{"compound": "Rb₂SrIn", "space_group": "P4/mmm, No. 123", "system": "constrained to the Ba₂SrIn lattice", "method": "DFT-LDA", "computed band gap [eV]": 0.00}
{"compound": "Mg₄TiSiO₈", "space_group": "F4̄3m, No. 216", "method": "PBEsol+DMFT", "computed band gap [eV]": 5.95}
{"compound": "Rb2SiP2", "space_group": "Ibam", "system": "on the lattice of K2SiP2", "method": "DFT (r2SCAN)", "computed band gap [eV]": 1.56}
{"compound": "In2As2STe5", "space_group": "R3m", "system": "on the lattice of Bi2As2STe5", "method": "hybrid DFT (HSE06)", "computed band gap [eV]": 0.65}
{"compound": "RbScGeCl₆", "space_group": "P312, No. 149", "method": "BLYP", "computed band gap [eV]": 3.23}
{"compound": "YVN₂", "space_group": "P6₃/mmc, No. 194", "system": "constrained to the YNbN₂ lattice", "method": "optB88-vdW", "remark": "doubtful: the gap is so narrow that the bands may be crossed or inverted", "computed band gap [eV]": 0.06}
{"compound": "Zn₅Se₄Te", "space_group": "I4̄m2, No. 119", "system": "biaxial ε_∥ = +1%, (100) plane", "method": "hybrid DFT (HSE06)", "computed band gap [eV]": 1.86}
{"compound": "AuAlSiSe4", "space_group": "I-4", "method": "DFT (PBEsol)", "computed band gap [eV]": 1.35}
{"compound": "Zr₄AlAsN₂", "space_group": "P6̄m2, No. 187", "method": "HISS", "computed band gap [eV]": 0.00}
{"compound": "MgV₂S₆", "space_group": "C2/m, No. 12", "system": "biaxial ε_∥ = +3%, (001) plane", "method": "SOGGA11-X", "computed band gap [eV]": 3.18}
{"compound": "SrRu₂O₆", "space_group": "P3̄1m, No. 162", "system": "biaxial ε_∥ = -4.5%, (0001) plane", "method": "DFT (r2SCAN)", "computed band gap [eV]": 0.00, "lab value": "unstrained SrRu2O6 (P-31m): band gap 0.4 eV (single crystal, 10 K, Ru L3 RIXS)"}
{"compound": "Nb3Te4", "space_group": "P63/m", "method": "hybrid DFT (HSE06)", "computed band gap [eV]": 0.00, "lab value": "band gap 0 eV (Nb3Te4 type, a metal, no gap)"}